Calculated properties

r2SCAN gives MgCdHg2Te4 [R3m] a volume of 35.0 Å³ per atom.
PET-MAD-S 1.6 (machine-learned potential) predicts that Y5ZrZn6 [Immm] has a volume of 21.9 Å³ per atom.
PBEsol gives IrNiGe2Si2 [R-3m] a volume of 15.2 Å³ per atom.
r2SCAN predicts that face-centered tetragonal indium metal (uniaxially strained by +3% along [001]) has a volume of 26.6 Å³ per atom. As measured, unstrained In (I4/mmm) has a volume of 26.14 Å³/atom (diffraction).
PBEsol predicts that Ni2Ag2Cu3Al3 [Cm] (at 9 GPa) has a volume of 12.9 Å³ per atom.
r2SCAN gives tetragonal Sn2Rh [No. 140] (+2% (110) biaxial strain) a volume of 20.3 Å³ per atom. As measured, unstrained Sn2Rh (I4/mcm) has a volume of 19.37 Å³/atom (diffraction).
PET-OMat-S (machine-learned potential) predicts that trigonal OsMnBaO6 [No. 163] has a volume of 15.1 Å³ per atom.
r2SCAN predicts that Pb7SiC4 [P3m1] has a volume of 24.5 Å³ per atom.
r2SCAN gives tetragonal AlGa4CuTe8 [No. 111] (uniaxially strained by -3% along [001]) a volume of 30.1 Å³ per atom.
PBEsol predicts that tetragonal In3Sb2As [No. 139] (uniaxially strained by -0.8% along [110]) has a volume of 25.6 Å³ per atom.
PET-OMAD-S+D3(BJ) (machine-learned potential) predicts that rhombohedral AlGaIn2As4 [No. 160] has a volume of 24.7 Å³ per atom.
EAM (force field) gives Co2NiPt2 [R3m] a volume of 12.0 Å³ per atom.
PBEsol predicts that rhombohedral Cu4BeS5 [No. 160] (+0.5% (11-20) biaxial strain) has a volume of 16.4 Å³ per atom.
r2SCAN predicts that monoclinic Ba2Si3O8 (dibarium trisilicate) [No. 4] (+1.5% (001) biaxial strain) has a volume of 16.0 Å³ per atom. In the lab, unstrained Ba2Si3O8 (P21) shows a volume of 15.67 Å³/atom (diffraction).
MACE-MPA-0 (machine-learned potential) gives K2TaRuO6 [Fm-3m] (remark: not the ground state) a volume of 12.7 Å³ per atom.
r2SCAN predicts that Ca2YTe3 [P-3m1] has a volume of 31.1 Å³ per atom.